{"compound": "BaNb2WSe6", "space_group": "P-62m", "method": "r2SCAN+rVV10", "atomic volume [A^3/atom]": 25.5}
{"compound": "LaMg2InTe4", "space_group": "R3m", "method": "r2SCAN+rVV10", "theoretical density [g cm⁻³]": 4.73, "decomposition energy (negative if stable) [meV atom⁻¹]": 120, "atomization energy per atom [eV per atom]": 3.62}
{"compound": "Na2CaTl", "space_group": "P4mm", "method": "r2SCAN+rVV10", "theoretical density [g cm⁻³]": 3.69, "decomposition energy (negative if stable) [meV atom⁻¹]": 60, "atomization energy per atom [eV per atom]": 1.92, "N(E_F) [per eV per atom]": 0.49}
{"compound": "Gd2S3-type Y2O3", "method": "DFT (r2SCAN)", "theoretical density [g cm⁻³]": 5.86, "decomposition energy (negative if stable) [meV atom⁻¹]": 101, "atomization energy per atom [eV per atom]": 7.12, "measured": "Y2O3 (Ia-3): cohesive energy = 7.21 eV per atom (with the zero-point motion left in, extrapolated to 0 K, from enthalpies of formation and atomisation); Y2O3 (cubic, Ia-3): density = 5.03 g/cm³ (X-ray density)"}
{"compound": "ThPtGe", "space_group": "F-43m", "method": "DFT (r2SCAN)", "E_f [eV per atom]": -1.08}
{"compound": "K3VO4", "space_group": "I-42m", "method": "r2SCAN+rVV10", "atomic volume [A^3/atom]": 18.1, "measured": "volume = 17.82 Å³/atom (diffraction)"}
{"compound": "Tl2CdSiTe4", "space_group": "I-42m", "method": "r2SCAN, of the electrons alone, at long wavelengths", "optical anisotropy Δn": 0.065, "RI": 3.258}
{"compound": "Zn3PoBr4", "space_group": "P1", "method": "perturbation theory for the dielectric response (r2SCAN)", "electronic dielectric constant used for the polaron calculation": 4.35}